At the DFT-r2SCAN level, wurtzite aluminum phosphide ((0001) in-plane biaxial strain of +1%) (remark: without LO-TO splitting) shows a highest Γ-point phonon frequency of 430 cm^-1.
At the DFT-PBEsol level, Hg2SnS3 (P-3m1, no. 164) (in the unit cell of Cd2SnS3) (remark: without LO-TO splitting) shows a highest Γ-point phonon frequency of 209 cm^-1.
According to rigid-ion Morse (force field), ordered Sn0.25Si0.75O2 (C2, no. 5) (remark: without LO-TO splitting) has a highest Γ-point phonon frequency of 1057 cm^-1.
According to SevenNet-l3i5+D3(BJ) (machine-learned potential), CuAu-type In0.5Ga0.5As (remark: without LO-TO splitting) has a highest Γ-point phonon frequency of 224 cm^-1.
When SnO2 (rutile, P42/mnm) is measured, the highest zone-centre phonon is 779.5 cm⁻¹ (powder, 80 K, Raman spectroscopy). At the PET-OMat-S (machine-learned potential) level, tin dioxide (SnO2) (P6_222, no. 180) (remark: without LO-TO splitting) shows a highest Γ-point phonon frequency of 860 cm^-1.
According to DFT (LDA), ordered Hg0.5Zn0.5Se (P3m1, no. 156) (remark: without LO-TO splitting) has a highest Γ-point phonon frequency of 216 cm^-1.
In the lab, BAs (zinc blende, F-43m) shows a highest zone-centre phonon of 698 cm⁻¹ (single crystal, 294 K, Raman spectroscopy). According to DFT-PBEsol, w-boron arsenide (remark: without LO-TO splitting) has a highest Γ-point phonon frequency of 702 cm^-1.
In the lab, unstrained ZnS (F-43m) shows a highest zone-centre phonon of 277 cm⁻¹ (Raman scattering at room temperature). At the Stillinger-Weber (force field) level, zinc-blende ZnS (F-43m) (-1% biaxial strain in the (111) plane) (remark: without LO-TO splitting) shows a highest Γ-point phonon frequency of 479 cm^-1.